DFT results

Formula  Space group  Case  Method  Remark  Result  expt.
NbVO5  Pnma, orthorhombic  Mn incorporated on the Nb sublattice (Mn_Nb), 1 in every 4 substituted  PBEsol  -  total magnetization of the cell 2 μB; maximum local spin moment 1.684 μB  -
LaMnTiGe2  I-4m2  -  MACE-MPA-0 (machine-learned potential)  -  mean atomic volume 19.8 Å^3/atom  -
ScZrCoGe2  C2/m, monoclinic  -  r2SCAN  -  cell parameter a 10.02 Å; b 3.966 Å; c-axis lattice parameter 9.562 Å; ∠(a, c) of the conventional cell 118.4 degrees  -
BaMo2F8  Immm, orthorhombic  -  HSE06  not the ground state  cell parameter a 4.121 Å; b 8.493 Å; c-axis lattice parameter 9.486 Å  -
BaGa3  P63/mmc  (10-11) surface, 7.3 Å film  r2SCAN  -  calculated energy gap 0.00 eV  -
AuAlS2  C2/c, monoclinic  -  r2SCAN  -  mean atomic volume 19.0 Å^3/atom  -
SrPtZn  P4/nmm  neutral Pt vacancy, 24-atom cell  r2SCAN+SOC  -  D(E) averaged from about 0.4 eV below to about 0.4 eV above EF 0.423 states/eV per atom  -
In4GaTe3Se2  R-3m, rhombohedral  -  PBEsol  -  compression modulus 53 GPa  -
Ti3Cu2Ga  P4/mmm  (110) surface, 5.9 Å film  HSE06  -  work function Φ 3.92 eV  -
Ca3SiO  Imma, orthorhombic  -  CAM-B3LYP  -  calculated largest energy gap near the Fermi level 2.929 eV; calculated E_gap (HOMO-LUMO) 2.929 eV  band gap 0.87 eV (powder, diffuse reflectance)
Mg4Pt2Ag  R-3m, rhombohedral  neutral Ag-site vacancy (VAg), 28-atom cell, μi = μi(pure element)  PBEsol  -  defect formation enthalpy ΔHf 0.80 eV  -
TiNiAl6  C2/m, monoclinic  (010) surface, 3.9 Å thick film  r2SCAN  doubtful: it includes the strain energy of another functional's geometry  surface energy 1.48 J m-2  -
Ba2NiF6  -  thin (0001)-oriented layer, thickness ≈ 9 Å, indices referred to the ordered cell, Pb substituted for the outermost Ba  PBEsol  -  valence band maximum below the vacuum level 5.42 eV  -
ZrNbAlC  P6_3mc, hexagonal  Ga incorporated on the Al sublattice (GaAl), 1 in every 8 substituted  HSE06  doubtful: it includes the strain energy of another functional's geometry  substitutional energy -0.14 eV  -
V8Mo  I4/mmm, tetragonal  (100) surface, 8.9 Å thick film  HSE06  doubtful: it includes the strain energy of another functional's geometry  surface energy 2.66 J m-2  -
Y5NiAu4  P4/mmm, tetragonal  (101) surface, 3.4 Å thick film  HSE06  doubtful: it includes the strain energy of another functional's geometry  surface energy 1.30 J m-2  -
KNaLi2Ti2Cr2Se8  C2/m, monoclinic  -  r2SCAN  -  enthalpy of formation -1.22 eV atom⁻¹  -
CaMgCu  Pbcm  (100) surface, 11.4 Å film  HSE06  doubtful: it includes the strain energy of another functional's geometry  surface energy 0.63 J m-2  -
RbAuS2  Cmcm, orthorhombic  (100) surface, 5.7 Å thick film  r2SCAN  -  electron affinity χ 2.89 eV  -
Ti5Ru6Zn  C2/m, monoclinic  Nb incorporated on the Ti sublattice (NbTi) (site 2 of 3), 1 in every 10 substituted  HSE06  doubtful: it includes the strain energy of another functional's geometry  substitutional energy 0.36 eV  -
Ba3Al2SnO9  P-3m1  -  PBEsol  -  calculated energy gap 0.00 eV  -
Zr3Al2O  P4_132, cubic  N incorporated on the O sublattice (NO), 1 in every 4 substituted  r2SCAN  -  D(E) averaged from about 0.4 eV below to about 0.4 eV above EF 0.553 states/eV per atom  -
Ti4NbN4  I4/m  (100) surface, 13.3 Å film  HSE03  -  work function Φ 2.79 eV  -
CaZrN2  R-3m, rhombohedral  neutral H in an interstitial position (H_i), 28-atom cell, μi = μi(pure element)  r2SCAN+D3(BJ)-ATM  -  defect formation enthalpy ΔHf 0.78 eV  -
Rb2Li2PbO4  C2/m, monoclinic  (010) surface, 3.4 Å thick film  HSE06  -  valence band maximum below the vacuum level 4.62 eV  -
Sc4RhPd2Ga  R-3m, rhombohedral  In incorporated on the Ga sublattice (InGa), 1 in every 4 substituted  vdW-DF  doubtful: it includes the strain energy of another functional's geometry  substitutional energy 0.57 eV  -
PdNi3GeSi  P3m1, trigonal  -  PET-OMat-S (machine-learned potential)  -  compression modulus 170 GPa  -
CdHgSeTe  P3m1, trigonal  Cl incorporated on the Se sublattice (ClSe) (site 1 of 3), 1 in every 9 substituted  r2SCAN  -  substitutional energy -0.17 eV  -
Nb5Mo  P4/mmm, tetragonal  Ti incorporated on the Nb sublattice (TiNb) (site 1 of 3), 1 in every 20 substituted  r2SCAN+rVV10  -  D(E) averaged from about 0.4 eV below to about 0.4 eV above EF 1.179 states/eV per atom  -
AlZn5SeTe5  P1, triclinic  widely separated impurity pair  OFR2  doubtful: it includes the strain energy of another functional's geometry  energy change ΔE on forming the pair from isolated defects 0.107 eV  -
CaGa2O4  Fd-3m  Cd substituting for Ca, 1 in 4  LDA  doubtful: it includes the strain energy of another functional's geometry  substitutional energy 3.76 eV  -
CuHg2BS4  I-4, tetragonal  (100) surface, 5.4 Å thick film  HSE06  -  valence band maximum below the vacuum level 6.13 eV  -